Computed values

## Na2Se2O7 [C2/c]
HSE06 hybrid DFT results
calculated energy gap: 5.2 eV

## tetragonal CMn₃Mo [P4/mmm]
r2SCAN meta-GGA results
calculated energy gap: 0.0 eV

## monoclinic MgPtTe₂ [C2/m], NM calculation
r2SCAN meta-GGA results
calculated energy gap: 0.0 eV

## U3N5 [Fdd2]
r2SCAN meta-GGA results
remark: without spin-orbit coupling
calculated energy gap: 0.2 eV

## tetragonal B₂C₂Y [P4/mbm]
r2SCAN meta-GGA results
calculated energy gap: 0.0 eV
experiment: band gap = 0 eV (a metal, no gap)

## monoclinic P₂S₇ [P2₁/c]
TASK results
calculated energy gap: 2.7 eV

## cubic perovskite potassium magnesium hydride
HSE06 hybrid DFT results
calculated energy gap: 3.6 eV

## SrMnGeO5 [P-3m1]
r2SCAN+U results
calculated energy gap: 1.2 eV

## hexagonal Ag₂Ti [P6/mmm]
optB86b-vdW results
calculated energy gap: 0.0 eV

## BiGeS4 [P21212]
r2SCAN+rVV10 results
calculated energy gap: 1.8 eV

## Li2AgVO4 [Pmn21]
HSEsol results
calculated energy gap: 3.9 eV

## rhombohedral GeMo₂Ti₆ [R3̄]
r2SCAN meta-GGA results
calculated energy gap: 0.0 eV

## cubic Au₃V [Pm3̄m]
r2SCAN+rVV10 results
calculated energy gap: 0.0 eV

## triclinic aluminum phosphate [P1̄]
r2SCAN meta-GGA results
calculated energy gap: 6.5 eV
experiment: AlPO4 (phase not stated): optical gap = 8.1 eV

## monoclinic AlInTe₃ [Cc]
HSE06 hybrid DFT results
calculated energy gap: 1.6 eV

## Mn4O5(OH)3 [Cm]
r2SCANh results
calculated energy gap: 1.4 eV

## trigonal Mg₃P₄Sr₂Zn [P3m1]
LAK results
calculated energy gap: 1.9 eV

## cubic iridium trioxide [Fd3̄m]
r2SCAN meta-GGA results
calculated energy gap: 0.0 eV

## tetragonal O₁₁Pb₉Ti [P4]
HSE06 hybrid DFT results
calculated energy gap: 2.4 eV

## CeLu2MgN4 [Cmmm]
HSE06 hybrid DFT results
calculated energy gap: 1.8 eV

## trigonal Au₂IrSe₆W [P3]
r2SCAN+rVV10 results
calculated energy gap: 0.0 eV

## La3Sc2AlO9 [P-1]
HSE06 hybrid DFT results
calculated energy gap: 5.9 eV

## tetragonal Cu₃Ge₂Sb₅ [P4/mmm]
r2SCAN+rVV10 results
calculated energy gap: 0.0 eV

## tetragonal CdFe₂S₄ [I4̄2m]
HSE06 hybrid DFT results
calculated energy gap: 1.7 eV

## triclinic Mg₂O₆OsTl [P1]
HSE06 hybrid DFT results
calculated energy gap: 2.0 eV

## tetragonal As₂SeY₂Zn [I4/mmm]
r2SCAN+rVV10 results
calculated energy gap: 0.0 eV

## monoclinic AgNO₄Rb₂ [P2₁]
HSE06 hybrid DFT results
calculated energy gap: 2.2 eV

## orthorhombic Sb₂SiTi₅ [Pnma]
r2SCAN meta-GGA results
calculated energy gap: 0.0 eV

## CdGa2SnAs4 [I-42m]
HSE06 hybrid DFT results
calculated energy gap: 0.6 eV

## rhombohedral Co₂MnO₆W [R3]
r2SCAN+U results
calculated energy gap: 2.3 eV

## triclinic AlBGaN₃ [P1]
r2SCAN meta-GGA results
calculated energy gap: 2.2 eV

## hexagonal AlNO₄ [P6₁]
r2SCAN meta-GGA results
calculated energy gap: 3.9 eV